First-principles data

Crystal  Symmetry  Case  Functional  Remark  Volume [Å³ per atom]  experiment
ferroelectric LiNbO₃  -  -  DFT-PBEsol  -  10.5  volume = 10.62 Å³/atom (300 K, diffraction)
NaLiTe  P4/nmm  -  DFT-PBEsol  -  24.5  NaLiTe (Pnma): volume = 25.07 Å³/atom (diffraction)
ordered Li₃OBr₀.₅Cl₀.₅  P4/mmm  (2+2) SL  DFT-PBEsol  -  11.7  -
ordered MoS₀.₇₅SeTe₀.₂₅  P3m1  -  GFN1-xTB (tight binding)  doubtful: it relaxed to a cell whose proportions differ from the given one's by over 8%  19.1  -
kesterite-type Cu₂ZnSnSe₄  -  -  PET-MAD-S 1.6 (machine-learned potential)  -  23.2  Cu2ZnSnSe4 (I-42m): volume = 22.93 Å³/atom (diffraction)
In2Al2SbAsP2  Pmm2  3 + 3 superlattice  DFT (LDA)  -  24.9  -
Yb₂RbTlS₂Se₂  R3m  (1+1) SL  MACE-MPA-0 (machine-learned potential)  -  27.9  -
ordered ZnS₀.₅Se₀.₅  P3m1  -  Stillinger-Weber (force field)  -  21.4  -
TiGeSi  F222  -  DFT-PBE  -  15.2  -
bcc Cr  -  -  DFT-PBEsol  -  11.1  volume = 11.99 Å³/atom (diffraction)
Ba₂AgAuBi₂  P-6m2  (1+1) SL  DFT (r2SCAN)  -  33.3  -
CsKPtC₂  P2/c  (2+2) SL  PET-OMAD-S (machine-learned potential)  -  25.7  -